DFT results

Calculations on an InSb-I(110) slab (9.4 Å film) with r2SCAN meta-GGA yield a theoretical band gap of 0.95 eV. Experimentally, bulk InSb (cubic, F-43m) has a band gap of 0.18 eV (300 K).
With HSE06 hybrid DFT, we obtain for InAlO3 (R32, rhombohedral) a theoretical band gap of 4.23 eV.
Calculations on a BaAu2PbO4(010) slab (C2/m, monoclinic) (5.7 Å film) with r2SCAN meta-GGA yield a theoretical band gap of 0.00 eV.
Calculations on a wolframite-type MgWO4(001) slab (P2/c, monoclinic) (10.0 Å film) with DFT (PBE) yield a theoretical band gap of 3.56 eV. When bulk MgWO4 (wolframite, P2/c) is measured, the band gap is 4.06 eV (direct, optical absorption).
Calculations on a B20 NiSi(001) slab (9.0 Å film) with WC yield a theoretical band gap of 0.00 eV. Measurements on bulk NiSi (Pnma) find a band gap of 0 eV (a metal, no gap).
With GLLB-SC, we obtain for an α-quartz GeO2(0001) slab (9.5 Å film) a theoretical band gap of 6.53 eV. When bulk GeO2 (hexagonal, quartz type, P3121) is measured, the band gap is 6.6 eV.
Calculations on MgZn2S3 (P3m1, trigonal) with HSE06 hybrid DFT yield a theoretical band gap of 3.61 eV.
Calculations on Co2Ir2C (P4/mmm, tetragonal) with PW91 yield a theoretical band gap of 0.00 eV.
Calculations on a two-dimensional structure of BiSbTe3 (R3m, rhombohedral) (2 layers) with PBE+D3(BJ) yield a theoretical band gap of 0.46 eV.
Calculations on a SnGeSiN4(010) slab (P21/m, monoclinic) (7.9 Å film) with PBE+D3(BJ) yield a theoretical band gap of 0.27 eV.
Calculations on a Te-I(0001) slab (10.0 Å film) with HSE06 hybrid DFT yield a theoretical band gap of 0.00 eV. Experimentally, bulk Te (hexagonal, P3121) has a band gap of 0.33 eV.
Calculations on NaGaBr4 (Cmcm) with PBE0 yield a theoretical band gap of 5.16 eV.
Calculations on a CaGa2(10-10) slab (P63/mmc, hexagonal) (3.9 Å film) with DFT (PBE) yield a theoretical band gap of 0.00 eV.
Calculations on TaGeSi (C2, monoclinic) with DFT (PBEsol) yield a theoretical band gap of 0.00 eV. Experimentally, TaGeSi (phase not stated) has a band gap of 0 eV (metallic, no gap).
Calculations on a Ta3As2P(010) slab (Imm2, orthorhombic) (5.1 Å film) with DFT (PBEsol) yield a theoretical band gap of 0.00 eV.
Calculations on δ1-MoN with rSCAN yield a theoretical band gap of 0.00 eV. Experiment gives MoN (phase not stated) a band gap of 0 eV (a metal, no gap).
With HSE06@PBE, we obtain for Cs2HF (R-3m) a theoretical band gap of 4.21 eV.
Calculations on a SnGeSb2Te5(010) slab (Cm, monoclinic) (9.2 Å film) with DFT (PBE) yield a theoretical band gap of 0.00 eV.
With PBE0@PBE, we obtain for a two-dimensional structure of β-InSe (3 layers) a theoretical band gap of 1.96 eV. As measured, InSe (P63/mmc) has a band gap of 1.34 eV (as the energy of the lowest free exciton, at 17 K, by optical absorption, on a single crystal).
Calculations on a Li3As(111) slab (Pm-3m, cubic) (6.8 Å film) with r2SCAN meta-GGA (remark: doubtful: so small a gap may close between the k-points) yield a theoretical band gap of 0.04 eV.
With DFT (PBEsol), we obtain for the (10-10) surface of ScRuGe (P-62m) (17.8 Å film) a theoretical band gap of 0.00 eV.
With DFT-LDA, we obtain for a (10-11) thin film of Ni3S2 (about 8 Å thick) a theoretical band gap of 0.00 eV.
With RPBE+D3, we obtain for a cubic KBH4(110) slab (F-43m, cubic) (9.5 Å film) a theoretical band gap of 5.13 eV.
With HSE06@PBE, we obtain for a two-dimensional structure of Re3Te2Se2Br (P-1, triclinic) (2 layers) a theoretical band gap of 1.29 eV.